Crystal & Symmetry & Case & expt. & Method & Result \\
\hline
LuTaP$_2$ & P6$_3$/mmc & - & - & LDA (VWN) & mean density of states in a window of roughly ±0.2 eV centred on E$_F$ 0.068 states/eV per atom \\
BaPdCdGa & R3m & - & - & r²SCAN+SOC & mean density of states in a window of roughly ±0.2 eV centred on E$_F$ 0.573 states/eV per atom; average Fermi velocity 5.088 10⁵ m/s \\
YNbGe & P4/nmm & - & - & HSE06 & mean density of states in a window of roughly ±0.2 eV centred on E$_F$ 0.902 states/eV per atom \\
IrGaGe & F$\bar{4}$3m & - & - & SCAN & mean density of states in a window of roughly ±0.2 eV centred on E$_F$ 0.536 states/eV per atom; average Fermi velocity 7.536 10⁵ m/s \\
Sn$_6$SiC & P3m1 & +0.75% biaxial strain in the (0001) plane & - & LAK & mean density of states in a window of roughly ±0.2 eV centred on E$_F$ 0.191 states/eV per atom \\
TiNbCN & Pmm2 & - & TiNbCN (alloy, Fm-3m): Young's modulus 460 GPa (sound velocity) & PBEsol & mean density of states in a window of roughly ±0.2 eV centred on E$_F$ 0.786 states/eV per atom; average Fermi velocity 2.582 10⁵ m/s; modulus of rigidity (Hill average) 123.1 GPa; Hill-averaged Young's modulus 320.5 GPa; intraband plasma frequency ω$_p$ (isotropic average) 3.998 eV; ρ$_{0λ}$ averaged over transport directions 9.380 10⁻¹⁶ Ω m² \\
Ni$_3$Sn & I4/mmm & - & - & r²SCAN & mean density of states in a window of roughly ±0.2 eV centred on E$_F$ 0.613 states/eV per atom; average Fermi velocity 4.134 10⁵ m/s; intraband plasma frequency ω$_p$ (isotropic average) 5.161 eV; bare in-plane plasma frequency ω$_p$,ab 4.392 eV; free-carrier plasma energy in the c direction 6.430 eV; ρ$_{0λ}$ averaged over transport directions 9.346 10⁻¹⁶ Ω m² \\
MnCo & Pmma & -0.5% biaxial strain in the (001) plane & - & HSEsol & mean density of states in a window of roughly ±0.2 eV centred on E$_F$ 0.412 states/eV per atom; average Fermi velocity 5.879 10⁵ m/s; ΔE vs. the undeformed cell 1.107 meV/atom; average in-plane normal stress (+ tensile, − compressive) -3.839 GPa \\
Sc$_2$N & P6$_3$mc & +2.4% biaxial strain in the (11-20) plane & - & PBEsol & mean density of states in a window of roughly ±0.2 eV centred on E$_F$ 0.885 states/eV per atom; ΔE vs. the undeformed cell 12.43 meV/atom; average in-plane normal stress (+ tensile, − compressive) 5.015 GPa \\
TaGaAs & P4/nmm & - & - & mBEEF & mean density of states in a window of roughly ±0.2 eV centred on E$_F$ 0.376 states/eV per atom \\
orthorhombic VIr & - & +2.4% uniaxial strain along [010] & - & MS2 & mean density of states in a window of roughly ±0.2 eV centred on E$_F$ 0.551 states/eV per atom; average Fermi velocity 2.957 10⁵ m/s \\
Gd$_3$AlC & Pm$\bar{3}$m & -3.6% biaxial strain in the (001) plane & - & LDA & mean density of states in a window of roughly ±0.2 eV centred on E$_F$ 0.526 states/eV per atom; spin polarization near the Fermi level -24.16 %; highest spin moment of any atom 6.941 μB \\
Zr4RuCu & P4/mmm & - & - & HSE06 & mean density of states in a window of roughly ±0.2 eV centred on E$_F$ 0.564 states/eV per atom \\
Mo$_3$Rh$_2$Ni & P$\bar{6}$m2 & - & - & PBEsol+SOC & mean density of states in a window of roughly ±0.2 eV centred on E$_F$ 0.947 states/eV per atom \\
CeAu2Cd & #225 & - & - & r²SCAN+SOC & mean density of states in a window of roughly ±0.2 eV centred on E$_F$ 0.926 states/eV per atom; highest spin moment of any atom 0.891 μB; largest single-atom μ$_{orb}$ (magnitude) 0.155 μB \\
Sc$_2$TiN$_2$ & Immm & - & - & LDA & mean density of states in a window of roughly ±0.2 eV centred on E$_F$ 0.567 states/eV per atom \\